Relaxed structures from a DFT study of As on O's site in Al2O3 (R-3c)

They can include metastable forms and reference structures, such as a clean host or a free molecule. Learned potentials proposed many of the starting structures, and made any amorphous part.

A periodic cell (Al32AsO47, charge +7), relaxed in r2SCAN with forces of up to 0.25 eV/Å left:
80
Lattice="-4.7595 -8.2436 0 -9.5189 0 0 -4.7595 -2.7479 -8.6638" pbc="T T T"
Al -11.968 -4.353 -8.6
Al -14.247 -8.252 -8.475
Al -9.58 -8.219 -8.515
Al -7.13 -4.111 -8.27
O -8.571 -9.712 -7.78
O -15.964 -8.343 -7.759
O -11.174 -8.377 -7.619
O -13.56 -6.761 -7.636
O -8.771 -6.819 -7.587
O -10.967 -5.491 -7.619
O -6.154 -5.455 -7.6
O -8.779 -4.276 -7.565
O -13.461 -4.207 -7.586
O -6.449 -2.608 -7.569
O -13.444 -9.643 -7.549
Al -4.805 -2.778 -6.856
Al -11.904 -6.884 -6.805
Al -7.092 -6.758 -6.849
Al -16.777 -9.419 -6.693
Al -9.254 -2.833 -6.656
Al -11.823 -9.579 -6.27
Al -14.244 -5.512 -6.301
Al -9.526 -5.533 -6.3
O -15.194 -9.595 -5.504
O -15.243 -6.899 -5.454
O -10.452 -6.849 -5.451
O -12.63 -5.658 -5.467
O -7.862 -5.648 -5.465
O -5.428 -3.995 -5.47
O -10.22 -3.926 -5.473
O -12.546 -2.632 -5.531
O -10.144 -9.757 -5.441
O -7.884 -8.317 -5.393
O -12.574 -8.14 -5.448
O -8.013 -2.708 -5.373
Al -11.859 -4.275 -4.676
Al -9.638 -8.189 -4.61
Al -14.161 -8.143 -4.648
Al -7.097 -4.156 -4.614
As -11.856 -1.413 -4.371
Al -11.887 -6.875 -4.126
Al -7.172 -6.748 -4.111
Al -4.87 -2.837 -4.113
Al -9.345 -2.812 -4.019
O -3.769 -4.082 -3.366
O -6.397 -8.354 -3.339
O -10.929 -8.279 -3.277
O -13.565 -7.006 -3.28
O -8.793 -7.05 -3.289
O -6.386 -5.369 -3.305
O -11.159 -5.35 -3.309
O -8.558 -4.198 -3.296
O -6.427 -2.872 -3.278
O -11.119 -2.663 -3.324
O -3.819 -1.411 -3.343
O -8.827 -1.225 -3.305
Al -4.771 -5.478 -2.49
Al -7.13 -1.393 -2.495
Al -9.513 -5.507 -2.45
Al -11.936 -4.137 -1.96
Al -2.377 -1.35 -1.991
Al -14.2 -8.248 -1.893
Al -9.561 -8.19 -1.873
Al -7.146 -4.166 -1.942
O -5.515 -6.791 -1.165
O -12.908 -5.447 -1.212
O -10.278 -4.22 -1.187
O -7.925 -2.67 -1.189
O -12.548 -8.392 -1.11
O -10.285 -6.752 -1.109
O -8.088 -5.533 -1.117
O -5.5 -4.228 -1.131
O -5.667 -1.375 -1.084
O -7.932 -8.354 -1.023
O -3.08 -2.676 -1.044
O -10.402 -1.324 -1.034
Al -11.983 -6.766 -0.609
Al -7.138 -6.859 -0.272
Al -9.55 -2.803 -0.296
Al -4.755 -2.777 -0.267

A periodic cell (Al32AsO47, charge +6, atomic moments summing to 0.7 μB), relaxed in r2SCAN with forces of up to 0.48 eV/Å left:
80
Lattice="-4.7595 -8.2436 0 -9.5189 0 0 -4.7595 -2.7479 -8.6638" pbc="T T T"
Al -14.256 -8.216 -8.42
Al -9.551 -8.219 -8.408
Al -7.154 -4.085 -8.432
O -13.348 -9.545 -7.56
O -11.157 -8.363 -7.553
O -15.931 -8.3 -7.624
O -8.84 -6.71 -7.575
O -6.177 -5.421 -7.57
O -6.493 -2.608 -7.582
O -8.521 -9.65 -7.494
O -13.549 -6.667 -7.547
O -11.199 -5.328 -7.475
O -8.846 -4.243 -7.549
O -13.378 -4.057 -7.506
O -11.143 -2.794 -7.525
Al -7.145 -6.784 -6.752
Al -9.368 -2.677 -6.771
Al -4.936 -2.638 -6.801
Al -11.93 -6.98 -6.734
As -11.908 -4.043 -6.42
Al -16.572 -9.331 -6.326
Al -11.913 -9.583 -6.23
Al -9.423 -5.576 -6.218
Al -14.397 -5.524 -6.218
O -15.069 -9.783 -5.441
O -10.193 -9.75 -5.411
O -12.647 -8.083 -5.393
O -7.882 -8.069 -5.426
O -15.226 -6.879 -5.415
O -10.493 -6.842 -5.419
O -7.83 -5.581 -5.417
O -12.654 -5.413 -5.396
O -10.386 -4.135 -5.367
O -5.374 -3.929 -5.424
O -8.103 -2.742 -5.407
Al -14.312 -8.218 -4.552
Al -9.493 -8.236 -4.574
Al -7.167 -4.118 -4.554
Al -11.851 -4.267 -4.071
Al -11.872 -6.98 -4.002
Al -7.145 -6.854 -4.049
Al -9.516 -2.699 -4.037
Al -4.886 -2.739 -3.956
O -10.928 -8.304 -3.277
O -13.551 -6.933 -3.267
O -8.661 -4.135 -3.282
O -6.497 -2.875 -3.264
O -3.979 -1.312 -3.321
O -8.822 -1.213 -3.289
O -6.219 -8.234 -3.248
O -8.801 -6.995 -3.245
O -6.418 -5.352 -3.248
O -3.864 -4.069 -3.183
O -11.16 -2.874 -3.209
O -11.194 -5.516 -3.092
Al -7.184 -1.367 -2.586
Al -9.488 -5.526 -2.378
Al -4.8 -5.495 -2.384
Al -2.375 -1.348 -2.407
Al -14.315 -8.209 -1.931
Al -9.502 -8.235 -1.928
Al -7.162 -4.133 -1.921
Al -11.908 -4.109 -1.675
O -12.611 -8.299 -1.163
O -5.653 -1.416 -1.151
O -7.876 -8.362 -1.084
O -5.485 -6.739 -1.052
O -8.076 -5.478 -1.071
O -7.936 -2.622 -1.148
O -10.246 -6.807 -1.016
O -12.885 -5.458 -1.023
O -10.247 -4.264 -1.049
O -5.535 -4.179 -1.031
O -3.069 -2.599 -1.038
O -10.406 -1.347 -1.043
Al -7.156 -6.857 -0.272
Al -11.927 -6.806 -0.338
Al -9.564 -2.789 -0.304
Al -4.691 -2.727 -0.297
Al -7.14 -1.364 -0.184

A periodic cell (Al32AsO47, charge +6, atomic moments summing to 0.7 μB), relaxed in r2SCAN with forces of up to 0.18 eV/Å left:
80
Lattice="-4.7595 -8.2436 0 -9.5189 0 0 -4.7595 -2.7479 -8.6638" pbc="T T T"
Al -7.219 -4.162 -8.455
Al -9.602 -8.212 -8.443
Al -11.954 -4.189 -8.426
O -8.617 -9.665 -7.579
O -13.546 -9.539 -7.565
O -13.611 -6.92 -7.569
O -8.851 -6.786 -7.58
O -11.007 -5.504 -7.58
O -6.213 -5.501 -7.553
O -8.823 -4.292 -7.582
O -11.2 -2.608 -7.557
O -6.559 -2.64 -7.592
O -11.24 -8.4 -7.549
O -15.916 -8.349 -7.486
O -13.562 -4.229 -7.504
Al -11.857 -6.854 -6.765
Al -7.245 -6.762 -6.775
Al -9.501 -2.866 -6.76
Al -4.961 -2.8 -6.85
Al -14.277 -8.223 -6.489
As -16.754 -9.628 -6.3
Al -9.573 -5.533 -6.263
Al -11.868 -9.661 -6.218
Al -14.289 -5.43 -6.206
O -7.895 -8.156 -5.472
O -10.174 -9.814 -5.444
O -15.029 -9.588 -5.449
O -12.795 -8.219 -5.407
O -15.12 -6.968 -5.423
O -10.508 -6.928 -5.415
O -7.883 -5.663 -5.415
O -12.647 -5.649 -5.42
O -10.309 -3.995 -5.433
O -5.465 -3.965 -5.398
O -8.123 -2.747 -5.428
Al -9.581 -8.294 -4.561
Al -7.189 -4.149 -4.575
Al -11.833 -4.296 -4.467
Al -14.321 -8.24 -4.172
Al -11.93 -6.93 -4.064
Al -7.183 -6.868 -4.029
Al -9.532 -2.798 -4.049
Al -4.925 -2.784 -3.945
O -11.041 -8.326 -3.283
O -8.842 -7.061 -3.308
O -6.413 -5.4 -3.287
O -8.632 -4.175 -3.295
O -3.847 -4.126 -3.316
O -11.233 -2.867 -3.341
O -4.061 -1.326 -3.302
O -6.293 -8.233 -3.175
O -13.543 -6.999 -3.152
O -11.21 -5.448 -3.24
O -6.529 -2.886 -3.228
O -8.877 -1.32 -3.168
Al -9.535 -5.558 -2.591
Al -4.797 -5.501 -2.403
Al -7.21 -1.409 -2.372
Al -2.445 -1.413 -2.407
Al -9.568 -8.311 -1.941
Al -11.954 -4.132 -1.9
Al -7.184 -4.14 -1.925
Al -14.351 -8.28 -1.744
O -10.324 -6.804 -1.16
O -8.077 -5.575 -1.187
O -7.946 -8.379 -1.076
O -12.855 -5.5 -1.058
O -5.531 -4.255 -1.103
O -10.291 -4.248 -1.131
O -3.156 -2.664 -1.095
O -5.749 -1.392 -1.071
O -12.688 -8.428 -1.04
O -5.506 -6.772 -1.018
O -7.94 -2.697 -1.03
O -10.518 -1.406 -1.038
Al -11.966 -6.928 -0.41
Al -7.168 -6.906 -0.282
Al -9.598 -2.774 -0.26
Al -4.813 -2.766 -0.265
Al -9.525 -5.544 -0.152

A periodic cell (Al32AsO47, charge +3), relaxed in r2SCAN with forces of up to 0.56 eV/Å left:
80
Lattice="-4.7595 -8.2436 0 -9.5189 0 0 -4.7595 -2.7479 -8.6638" pbc="T T T"
Al -14.248 -8.248 -8.432
Al -9.495 -8.158 -8.45
Al -11.855 -4.19 -8.444
Al -7.193 -4.119 -8.425
Al -4.717 -2.73 -8.039
O -8.501 -9.478 -7.72
O -13.509 -4.36 -7.715
O -6.473 -2.625 -7.67
O -13.363 -9.621 -7.586
O -15.892 -8.297 -7.631
O -11.14 -8.344 -7.63
O -13.535 -6.787 -7.597
O -8.782 -6.736 -7.563
O -10.965 -5.51 -7.559
O -6.237 -5.494 -7.649
O -8.8 -4.228 -7.557
O -11.201 -2.651 -7.583
Al -11.889 -6.897 -6.739
Al -7.133 -6.827 -6.749
Al -9.52 -2.744 -6.731
Al -16.565 -9.478 -6.401
Al -11.884 -9.642 -6.285
Al -14.269 -5.557 -6.318
Al -9.529 -5.496 -6.144
As -4.453 -2.772 -5.705
O -15.214 -6.889 -5.453
O -15.032 -9.739 -5.448
O -7.881 -8.179 -5.429
O -12.611 -8.14 -5.44
O -10.441 -6.887 -5.388
O -12.635 -5.59 -5.428
O -7.854 -5.611 -5.397
O -5.491 -4.193 -5.358
O -10.298 -3.996 -5.396
O -8.053 -2.76 -5.421
O -10.328 -9.664 -5.303
Al -14.272 -8.25 -4.664
Al -9.51 -8.255 -4.525
Al -11.92 -4.168 -4.488
Al -7.11 -4.102 -4.547
Al -11.881 -6.891 -4.104
Al -7.134 -6.858 -4.105
Al -9.53 -2.769 -4.111
O -6.207 -8.232 -3.281
O -13.54 -7.008 -3.284
O -8.785 -6.989 -3.256
O -8.597 -4.13 -3.265
O -8.813 -1.27 -3.285
O -11.003 -8.238 -3.176
O -11.165 -5.399 -3.245
O -6.403 -5.418 -3.191
O -3.819 -4.155 -3.185
O -6.423 -2.874 -3.2
O -11.192 -2.839 -3.247
O -4.017 -1.242 -3.186
Al -4.753 -2.755 -2.598
Al -7.205 -1.387 -2.453
Al -4.73 -5.568 -2.446
Al -9.508 -5.501 -2.435
Al -2.344 -1.313 -2.43
Al -14.282 -8.252 -2.086
Al -9.508 -8.188 -1.919
Al -11.85 -4.155 -1.92
Al -7.187 -4.154 -1.937
O -5.442 -4.134 -1.158
O -3.219 -2.65 -1.165
O -7.868 -8.365 -1.097
O -10.236 -6.755 -1.082
O -12.824 -5.48 -1.131
O -8.062 -5.505 -1.093
O -10.231 -4.241 -1.117
O -7.853 -2.644 -1.127
O -5.618 -1.456 -1.146
O -12.718 -8.354 -1.009
O -5.44 -6.843 -1.018
O -10.402 -1.317 -1.043
Al -7.184 -6.86 -0.255
Al -11.865 -6.809 -0.313
Al -9.497 -2.812 -0.285
Al -4.753 -2.74 -0.041

A periodic cell (Al76AsO113, charge +3), relaxed in r2SCAN with forces of up to 0.11 eV/Å left:
190
Lattice="7.1392 9.6176 4.3319 11.8987 -1.3739 -4.3319 -4.7595 10.9915 -4.3319" pbc="T T T"
Al 7.188 9.646 -7.961
O 7.921 8.01 -7.701
O 5.418 9.723 -7.653
O 8.145 11.167 -7.715
Al 9.627 11.164 -6.4
Al 7.124 6.797 -6.303
Al 4.763 10.984 -6.27
As 7.487 9.597 -5.637
O 8.785 4.238 -5.416
O 6.21 5.473 -5.418
O 10.958 5.506 -5.414
O 4.04 6.77 -5.409
O 8.767 6.791 -5.418
O 6.394 8.194 -5.361
O 1.65 8.368 -5.416
O 11.108 8.371 -5.406
O 3.857 9.618 -5.412
O 1.647 10.884 -5.418
O 11.135 10.899 -5.42
O 8.774 12.442 -5.425
O 4.037 12.467 -5.409
O 6.221 13.735 -5.403
O 10.966 13.747 -5.427
O 8.788 14.999 -5.421
O 6.342 10.955 -5.3
Al 7.132 4.112 -4.571
Al 11.902 4.16 -4.58
Al 0.013 8.235 -4.579
Al 2.382 12.363 -4.576
Al 11.895 12.381 -4.566
Al 9.501 16.49 -4.574
Al 9.514 8.181 -4.459
Al 4.765 8.257 -4.535
Al 7.135 12.386 -4.513
Al 11.874 1.488 -4.115
Al 4.759 5.508 -4.093
Al 9.514 5.462 -4.091
Al -2.313 9.58 -4.109
Al 2.363 9.624 -4.097
Al 11.873 9.621 -4.089
Al 4.756 13.736 -4.085
Al 9.528 13.759 -4.095
Al 11.847 17.817 -4.093
O 8.045 0.006 -3.251
O 10.25 1.256 -3.254
O 12.638 2.901 -3.261
O 10.441 4.107 -3.253
O 3.107 5.41 -3.254
O 12.623 5.393 -3.255
O 0.719 6.993 -3.255
O -1.452 8.23 -3.254
O 0.701 9.518 -3.253
O 10.202 9.504 -3.257
O 10.445 12.39 -3.253
O 12.627 13.626 -3.252
O -1.611 13.715 -3.296
O 10.251 15.238 -3.26
O 15.012 15.183 -3.257
O 8.064 16.494 -3.257
O 12.825 16.467 -3.273
O 10.23 17.753 -3.252
O 7.864 2.85 -3.246
O 5.688 4.132 -3.246
O 7.873 5.363 -3.247
O 5.466 6.982 -3.208
O 10.238 6.954 -3.222
O 12.787 8.248 -3.248
O 3.284 8.261 -3.241
O 5.451 9.522 -3.183
O -1.706 11.128 -3.209
O 3.077 11.107 -3.245
O 7.9 11.137 -3.177
O 12.599 11.104 -3.246
O 0.899 12.375 -3.249
O 5.684 12.391 -3.199
O 3.102 13.617 -3.244
O 7.882 13.639 -3.243
O 5.498 15.217 -3.246
O 8.066 8.179 -3.149
Al 7.139 9.618 -2.601
Al 9.515 2.736 -2.397
Al 4.763 2.769 -2.416
Al 14.282 2.826 -2.422
Al 7.116 6.783 -2.405
Al -2.375 6.856 -2.412
Al 2.354 6.885 -2.417
Al 11.908 6.856 -2.403
Al -0.011 10.997 -2.403
Al 4.692 11.037 -2.414
Al 9.576 11.038 -2.409
Al 14.254 10.991 -2.401
Al 2.385 15.104 -2.405
Al 7.151 15.138 -2.412
Al 11.89 15.111 -2.407
Al 9.511 19.241 -2.406
Al 2.4 4.171 -1.95
Al 4.765 0.013 -1.931
Al 7.146 4.102 -1.923
Al 11.883 4.12 -1.924
Al 9.536 8.173 -1.871
Al -0.021 8.258 -1.926
Al 4.681 8.251 -1.911
Al 14.249 8.253 -1.929
Al 2.352 12.373 -1.924
Al 7.165 12.434 -1.901
Al 11.906 12.382 -1.92
Al 16.639 12.366 -1.93
Al 0.009 16.49 -1.932
Al 4.768 16.458 -1.934
Al 9.529 16.498 -1.922
O 1.454 2.806 -1.158
O 6.432 8.258 -1.163
O 8.659 9.695 -1.17
O 6.304 10.908 -1.169
O 4.029 1.496 -1.097
O 6.219 2.749 -1.083
O -0.737 4.013 -1.096
O 4.043 4.032 -1.094
O 8.788 4.001 -1.079
O 1.646 5.629 -1.093
O 6.409 5.631 -1.075
O 11.17 5.606 -1.087
O 15.938 5.615 -1.092
O 3.824 6.888 -1.071
O 13.348 6.873 -1.087
O 11.161 8.138 -1.073
O 15.909 8.124 -1.115
O 1.628 8.151 -1.091
O 13.535 9.733 -1.078
O 4.009 9.752 -1.054
O 1.422 11.001 -1.082
O 10.945 10.977 -1.085
O 15.729 10.992 -1.092
O 4.04 12.243 -1.075
O 13.54 12.248 -1.08
O 8.803 12.26 -1.052
O 1.641 13.847 -1.08
O 6.413 13.861 -1.07
O 11.166 13.856 -1.086
O 3.835 15.1 -1.081
O 8.598 15.128 -1.095
O 1.651 16.366 -1.099
O 6.411 16.381 -1.089
O 4.053 17.963 -1.136
O 6.197 19.261 -1.081
O 8.583 6.846 -1.034
Al 2.398 1.477 -0.327
Al 16.589 9.619 -0.252
Al 2.412 17.793 -0.279
Al 4.749 5.516 -0.244
Al 9.534 5.468 -0.232
Al 2.339 9.627 -0.236
Al 11.895 9.615 -0.237
Al 4.762 13.744 -0.239
Al 9.524 13.776 -0.245
Al 7.129 9.622 -0.09
Al 4.803 2.784 0.224
Al 2.367 6.89 0.229
Al 11.904 6.868 0.24
Al 14.258 10.997 0.247
Al 2.378 15.081 0.243
Al 7.135 15.13 0.232
Al 7.167 6.826 0.265
Al 4.694 10.992 0.258
Al 9.538 11.049 0.259
O 5.501 4.265 1.075
O 3.316 5.537 1.08
O 8.071 5.475 1.091
O 10.26 6.745 1.072
O 5.511 6.811 1.078
O 3.081 8.368 1.075
O 7.859 8.358 1.1
O 12.606 8.365 1.09
O 5.671 9.632 1.098
O 10.381 9.624 1.082
O 3.071 10.886 1.086
O 7.869 10.884 1.096
O 12.601 10.883 1.077
O 5.51 12.437 1.076
O 10.261 12.505 1.079
O 3.306 13.717 1.082
O 8.067 13.771 1.059
O 5.488 14.988 1.086
Al 9.538 8.197 1.904
Al 4.705 8.252 1.918
Al 7.165 12.422 1.898
Al 7.123 9.623 2.357
O 6.268 8.297 3.32
O 6.433 11.029 3.339
O 8.689 9.543 3.353

A periodic cell (Al32AsO47, charge +4, atomic moments summing to 0.7 μB), relaxed in r2SCAN:
80
Lattice="-4.7595 -8.2436 0 -9.5189 0 0 -4.7595 -2.7479 -8.6638" pbc="T T T"
Al -14.253 -8.241 -8.43
Al -9.491 -8.17 -8.422
Al -11.86 -4.183 -8.418
Al -7.197 -4.111 -8.404
Al -4.744 -2.737 -8.297
O -8.549 -9.561 -7.681
O -6.231 -5.486 -7.651
O -13.528 -4.265 -7.662
O -13.357 -9.624 -7.591
O -15.915 -8.302 -7.637
O -11.147 -8.341 -7.638
O -13.537 -6.758 -7.597
O -8.784 -6.744 -7.551
O -11.197 -2.645 -7.587
O -6.419 -2.629 -7.645
O -10.969 -5.504 -7.547
O -8.798 -4.229 -7.543
Al -11.888 -6.894 -6.741
Al -7.131 -6.816 -6.748
Al -9.524 -2.744 -6.732
Al -16.569 -9.478 -6.414
Al -11.899 -9.641 -6.303
Al -14.269 -5.538 -6.319
Al -9.527 -5.5 -6.137
As -4.436 -2.759 -5.584
O -15.04 -9.742 -5.459
O -12.613 -8.137 -5.452
O -15.214 -6.876 -5.462
O -10.317 -9.665 -5.358
O -7.885 -8.191 -5.435
O -10.448 -6.888 -5.384
O -12.64 -5.57 -5.42
O -7.855 -5.613 -5.393
O -5.525 -4.131 -5.418
O -10.295 -4.003 -5.388
O -8.056 -2.756 -5.423
Al -14.278 -8.249 -4.701
Al -9.508 -8.244 -4.522
Al -7.133 -4.104 -4.535
Al -11.856 -4.232 -4.446
Al -11.882 -6.919 -4.102
Al -7.134 -6.855 -4.105
Al -9.529 -2.765 -4.112
O -6.213 -8.242 -3.3
O -13.544 -6.998 -3.3
O -8.781 -6.996 -3.252
O -8.597 -4.125 -3.257
O -11.193 -2.849 -3.251
O -8.803 -1.272 -3.303
O -10.996 -8.256 -3.188
O -11.167 -5.423 -3.223
O -6.394 -5.41 -3.202
O -3.811 -4.149 -3.194
O -6.417 -2.875 -3.199
O -4.02 -1.259 -3.198
Al -4.753 -2.76 -2.55
Al -4.727 -5.561 -2.446
Al -9.501 -5.506 -2.427
Al -7.201 -1.393 -2.448
Al -2.351 -1.319 -2.437
Al -14.28 -8.253 -2.162
Al -9.503 -8.195 -1.915
Al -11.854 -4.159 -1.888
Al -7.187 -4.146 -1.926
O -5.435 -4.131 -1.159
O -3.215 -2.651 -1.157
O -7.856 -8.371 -1.088
O -10.23 -6.76 -1.081
O -12.835 -5.493 -1.105
O -8.063 -5.501 -1.091
O -10.228 -4.238 -1.109
O -7.854 -2.629 -1.099
O -5.612 -1.464 -1.145
O -12.734 -8.347 -1.024
O -5.434 -6.872 -1.02
O -10.37 -1.288 -1.032
Al -7.186 -6.855 -0.256
Al -11.859 -6.825 -0.312
Al -9.5 -2.805 -0.272
Al -4.755 -2.741 -0.019

A periodic cell (Al32AsO47, charge +5), relaxed in r2SCAN:
80
Lattice="-4.7595 -8.2436 0 -9.5189 0 0 -4.7595 -2.7479 -8.6638" pbc="T T T"
Al -14.254 -8.235 -8.432
Al -9.493 -8.187 -8.399
Al -11.87 -4.169 -8.389
Al -7.201 -4.107 -8.405
Al -4.769 -2.736 -8.386
O -13.359 -9.624 -7.601
O -8.594 -9.625 -7.607
O -15.929 -8.3 -7.648
O -11.152 -8.343 -7.637
O -13.536 -6.732 -7.602
O -6.222 -5.472 -7.648
O -13.534 -4.163 -7.569
O -11.189 -2.635 -7.589
O -6.412 -2.629 -7.649
O -8.785 -6.75 -7.546
O -10.971 -5.497 -7.541
O -8.795 -4.232 -7.544
Al -7.128 -6.809 -6.75
Al -11.886 -6.891 -6.743
Al -9.521 -2.748 -6.736
Al -16.551 -9.466 -6.416
Al -11.92 -9.642 -6.326
Al -14.261 -5.535 -6.318
Al -9.519 -5.503 -6.136
O -15.036 -9.742 -5.461
O -12.609 -8.137 -5.46
O -15.21 -6.867 -5.468
As -4.447 -2.763 -5.475
O -10.294 -9.685 -5.409
O -7.88 -8.191 -5.437
O -10.448 -6.888 -5.384
O -12.639 -5.562 -5.415
O -7.85 -5.612 -5.393
O -5.539 -4.08 -5.445
O -10.28 -4.007 -5.389
O -8.053 -2.753 -5.425
Al -14.276 -8.246 -4.715
Al -9.499 -8.227 -4.53
Al -7.16 -4.105 -4.522
Al -11.799 -4.278 -4.433
Al -11.883 -6.938 -4.102
Al -7.129 -6.855 -4.108
Al -9.523 -2.756 -4.113
O -6.212 -8.248 -3.31
O -13.543 -6.993 -3.308
O -8.775 -7.009 -3.251
O -11.189 -2.863 -3.26
O -8.794 -1.269 -3.307
O -4.017 -1.315 -3.259
O -10.983 -8.275 -3.206
O -11.17 -5.445 -3.203
O -6.392 -5.401 -3.216
O -8.601 -4.12 -3.248
O -3.828 -4.122 -3.241
O -6.417 -2.872 -3.196
Al -4.732 -5.555 -2.454
Al -4.766 -2.763 -2.488
Al -2.353 -1.33 -2.459
Al -9.495 -5.513 -2.422
Al -7.2 -1.393 -2.441
Al -14.278 -8.251 -2.191
Al -9.506 -8.195 -1.917
Al -11.854 -4.165 -1.876
Al -7.193 -4.136 -1.915
O -5.434 -4.127 -1.164
O -3.218 -2.659 -1.163
O -5.601 -1.467 -1.153
O -7.856 -8.386 -1.109
O -10.228 -6.763 -1.084
O -12.848 -5.501 -1.092
O -8.063 -5.499 -1.093
O -10.231 -4.241 -1.104
O -7.862 -2.609 -1.068
O -12.738 -8.338 -1.024
O -5.434 -6.877 -1.025
O -10.354 -1.285 -1.029
Al -7.193 -6.86 -0.269
Al -11.849 -6.834 -0.312
Al -9.515 -2.809 -0.274
Al -4.759 -2.745 -0.004

A periodic cell (Al76AsO113, charge +4, atomic moments summing to 0.7 μB), relaxed in r2SCAN:
190
Lattice="7.1392 9.6176 4.3319 11.8987 -1.3739 -4.3319 -4.7595 10.9915 -4.3319" pbc="T T T"
Al 7.148 9.633 -8.236
O 8.096 11.085 -7.665
O 7.911 8.098 -7.64
O 5.456 9.712 -7.625
Al 9.632 11.162 -6.404
Al 7.13 6.804 -6.303
Al 4.738 10.981 -6.289
As 7.464 9.611 -5.55
O 8.784 4.238 -5.419
O 6.215 5.485 -5.419
O 10.958 5.499 -5.411
O 4.04 6.77 -5.416
O 8.766 6.802 -5.413
O 6.369 8.243 -5.416
O 1.646 8.365 -5.416
O 11.119 8.36 -5.411
O 3.851 9.619 -5.416
O 1.644 10.882 -5.42
O 11.134 10.891 -5.421
O 6.348 10.958 -5.361
O 8.773 12.428 -5.426
O 4.035 12.463 -5.414
O 6.218 13.731 -5.409
O 10.967 13.741 -5.431
O 8.791 14.993 -5.42
Al 7.127 4.11 -4.574
Al 11.906 4.146 -4.581
Al 0.009 8.234 -4.581
Al 2.379 12.362 -4.579
Al 11.9 12.379 -4.568
Al 9.505 16.486 -4.575
Al 4.739 8.256 -4.537
Al 7.138 12.403 -4.523
Al 9.589 8.107 -4.436
Al 11.878 1.473 -4.091
Al 9.516 5.43 -4.086
Al 4.758 5.506 -4.096
Al -2.313 9.583 -4.085
Al 2.357 9.625 -4.098
Al 11.887 9.621 -4.093
Al 4.754 13.734 -4.087
Al 9.534 13.757 -4.094
Al 11.838 17.82 -4.075
O 8.044 -0.007 -3.257
O 10.241 1.249 -3.263
O 12.642 2.887 -3.255
O 10.446 4.092 -3.254
O 3.109 5.405 -3.254
O 7.874 5.358 -3.25
O 12.626 5.381 -3.254
O 0.719 6.989 -3.254
O 0.7 9.515 -3.255
O 10.201 9.49 -3.281
O 0.899 12.377 -3.25
O 10.448 12.385 -3.257
O 12.632 13.627 -3.253
O -1.632 13.707 -3.304
O 10.255 15.237 -3.263
O 15.021 15.208 -3.256
O 8.066 16.489 -3.255
O 12.834 16.473 -3.274
O 7.861 2.847 -3.25
O 5.687 4.134 -3.249
O 10.247 6.922 -3.206
O 5.475 6.991 -3.23
O -1.454 8.227 -3.248
O 8.074 8.183 -3.187
O 12.788 8.243 -3.248
O 3.284 8.259 -3.244
O 5.455 9.524 -3.204
O -1.698 11.13 -3.214
O 3.076 11.106 -3.248
O 7.904 11.115 -3.21
O 12.602 11.102 -3.248
O 5.691 12.377 -3.219
O 3.104 13.615 -3.245
O 7.884 13.631 -3.246
O 5.496 15.212 -3.245
O 10.226 17.752 -3.249
Al 7.137 9.61 -2.59
Al 9.51 2.73 -2.4
Al 4.764 2.767 -2.418
Al 14.287 2.829 -2.422
Al -2.366 6.849 -2.411
Al 7.12 6.781 -2.417
Al 11.922 6.845 -2.395
Al 2.357 6.876 -2.419
Al -0.003 10.996 -2.408
Al 4.691 11.034 -2.424
Al 9.579 11.031 -2.422
Al 14.256 10.991 -2.404
Al 2.386 15.102 -2.405
Al 7.148 15.135 -2.413
Al 11.894 15.11 -2.41
Al 9.498 19.235 -2.404
Al 4.762 0.013 -1.931
Al 7.143 4.099 -1.924
Al 11.885 4.115 -1.922
Al 2.401 4.16 -1.945
Al -0.01 8.245 -1.932
Al 4.68 8.25 -1.919
Al 9.541 8.166 -1.866
Al 14.25 8.253 -1.928
Al 2.356 12.373 -1.926
Al 7.168 12.433 -1.908
Al 11.907 12.379 -1.923
Al 16.641 12.36 -1.93
Al 0.014 16.488 -1.931
Al 4.765 16.458 -1.928
Al 9.524 16.493 -1.922
O 6.44 8.263 -1.19
O 8.66 9.687 -1.189
O 6.313 10.901 -1.188
O 4.026 1.492 -1.098
O 6.216 2.748 -1.085
O 1.444 2.783 -1.136
O -0.737 3.99 -1.092
O 4.042 4.028 -1.092
O 8.787 3.998 -1.081
O 1.648 5.619 -1.093
O 6.408 5.635 -1.08
O 11.174 5.6 -1.082
O 15.956 5.622 -1.088
O 3.83 6.886 -1.076
O 13.353 6.87 -1.085
O 1.633 8.143 -1.092
O 11.162 8.133 -1.074
O 15.921 8.119 -1.109
O 13.536 9.73 -1.078
O 4.015 9.75 -1.06
O 1.425 10.999 -1.084
O 10.944 10.967 -1.094
O 15.729 10.987 -1.095
O 4.049 12.241 -1.08
O 13.54 12.246 -1.082
O 8.804 12.252 -1.062
O 1.645 13.848 -1.081
O 6.413 13.854 -1.072
O 11.17 13.854 -1.088
O 3.836 15.102 -1.076
O 8.597 15.122 -1.096
O 1.655 16.371 -1.096
O 6.408 16.379 -1.087
O 4.046 17.976 -1.113
O 6.186 19.266 -1.076
O 8.581 6.844 -1.043
Al 2.405 1.465 -0.313
Al 2.413 17.791 -0.261
Al 4.75 5.512 -0.246
Al 9.536 5.461 -0.231
Al 2.341 9.622 -0.24
Al 11.897 9.61 -0.238
Al 16.578 9.62 -0.249
Al 4.764 13.743 -0.24
Al 9.527 13.772 -0.248
Al 7.132 9.62 -0.117
Al 4.801 2.783 0.221
Al 2.366 6.885 0.226
Al 11.904 6.86 0.244
Al 14.253 10.996 0.245
Al 2.383 15.084 0.243
Al 7.139 15.127 0.231
Al 7.169 6.816 0.26
Al 4.69 10.992 0.252
Al 9.545 11.048 0.252
O 5.501 4.265 1.074
O 3.322 5.539 1.08
O 8.073 5.476 1.093
O 10.257 6.74 1.076
O 5.519 6.819 1.083
O 3.079 8.366 1.073
O 7.867 8.357 1.084
O 12.599 8.361 1.09
O 5.673 9.621 1.083
O 10.374 9.621 1.083
O 3.074 10.882 1.085
O 7.866 10.885 1.081
O 12.597 10.88 1.075
O 5.514 12.424 1.081
O 10.257 12.5 1.08
O 3.309 13.717 1.08
O 8.072 13.765 1.062
O 5.493 14.98 1.088
Al 4.691 8.25 1.91
Al 9.546 8.189 1.906
Al 7.17 12.428 1.896
Al 7.131 9.62 2.284
O 6.316 8.337 3.357
O 8.662 9.553 3.357
O 6.442 10.978 3.36
